1. ZnAgZrC2 (No. 119), at p = 6 GPa: GGA-PBEsol mean atomic volume 17.5 Å³ per atom
2. Ga4Al4N5P3 (Pm), -0.75% uniaxial strain along [001]: MACE-MPA-0 (machine-learned potential) mean atomic volume 14.2 Å³ per atom
3. ordered Cd0.5Hg0.5Te (No. 187), at p = 0.5 GPa: PET-OMAD-S (machine-learned potential) (remark: doubtful: it relaxed to a cell whose proportions differ from the given one's by over 8%) mean atomic volume 32.4 Å³ per atom
4. ordered Hg0.25Zn0.75S (No. 6), +2% (010) biaxial strain: Stillinger-Weber (force field) mean atomic volume 21.4 Å³ per atom
5. RbSrBr2I (P4/mmm): PBE+SOC mean atomic volume 46.6 Å³ per atom
6. Au2Ag (No. 71), -1.5% (001) biaxial strain: DFT-LDA mean atomic volume 16.4 Å³ per atom
7. SbFeO3 (No. 161): GGA-PBEsol mean atomic volume 12.3 Å³ per atom
8. Al2CuNi (No. 123), +3% [001] uniaxial strain: r²SCAN mean atomic volume 12.4 Å³ per atom
9. AuC6 (No. 191): r2SCAN+SOC (remark: doubtful: it relaxed to a cell whose proportions differ from the given one's by over 8%) mean atomic volume 13.5 Å³ per atom
10. ordered SnS0.5Se1.5 (No. 164), at p = 0.5 GPa: PBE+D3(BJ) mean atomic volume 24.3 Å³ per atom
11. InScYN3 (No. 65): PET-OMat-S (machine-learned potential) mean atomic volume 13.2 Å³ per atom
12. V2MnCuS7 (No. 5): GGA-PBEsol mean atomic volume 19.4 Å³ per atom
13. TaMo3N4 (R-3m), at 3 GPa: GGA-PBE mean atomic volume 10.3 Å³ per atom
14. TiAl2SrO6 (No. 123): rigid-ion Morse (force field) mean atomic volume 10.4 Å³ per atom
15. MgCO3 (No. 62): PET-OMAD-S (machine-learned potential) mean atomic volume 9.6 Å³ per atom; vs measured: MgCO3 (R-3c): volume = 9.29 Å³/atom (diffraction)
16. ordered Sn0.5Ge0.5 (No. 119): GFN1-xTB (tight binding) mean atomic volume 20.0 Å³ per atom
17. RuZrSr2O6 (No. 87): GGA-PBEsol mean atomic volume 12.8 Å³ per atom
18. GeSi2N4 (No. 6): GGA-PBE mean atomic volume 11.3 Å³ per atom
19. LuLaO3 (No. 164), at p = 6 GPa: MACE-MPA-0+D3(BJ) (machine-learned potential) mean atomic volume 13.6 Å³ per atom
20. PbNi2LaSi (No. 107): PET-OMat-S (machine-learned potential) mean atomic volume 19.3 Å³ per atom
21. ordered Hf0.5Zr0.5SeTe (No. 10): r2SCAN+D3(BJ) mean atomic volume 28.4 Å³ per atom
22. CoMgO2 (No. 8): MACE-MPA-0 (machine-learned potential) mean atomic volume 12.3 Å³ per atom
23. Pb2W (No. 180), -2% (0001) biaxial strain: PET-MAD-S 1.6 (machine-learned potential) mean atomic volume 21.6 Å³ per atom
24. Ag3Sb (No. 221): DFT-LDA mean atomic volume 17.9 Å³ per atom; vs measured: Ag3Sb (Pmm2): volume = 18.93 Å³/atom (diffraction)